Calculated properties

crystal; space group; system; functional; remark; volume [Å³ per atom]; experiment
IrSm6O12; #148; -; SevenNet-0 (machine-learned potential); -; 15; -
AlB2-type YB2; P6/mmm; -; vdW-DF2; -; 13; volume = 12.12 Å³/atom (diffraction)
IrRuSi2; Pmn21; -; optB88-vdW; -; 14; -
Y3Zn2CdIn6; C2/m; +1% uniaxial strain along [010]; PET-OMAD-S (machine-learned potential); -; 22; -
In3Ga2As5; R3m; +1.5% biaxial strain in the (0001) plane; SevenNet-l3i5 (machine-learned potential); -; 28; -
NbTaN2; #25; -; TM; -; 11; -
GaRh3; #221; -; HSEsol+SOC; -; 13; -
AlInN2; #156; at 5 GPa; HSE06; -; 13; -
Mo2Nb3HfN6; #156; -; PET-OMAD-S (machine-learned potential); -; 10; -
V2HfN; #129; -; HSE12s; -; 13; -
V2SnO6; #15; -; HISS+SOC; -; 11; -
MnSF; #156; -; rVV10; not the ground state; 16; -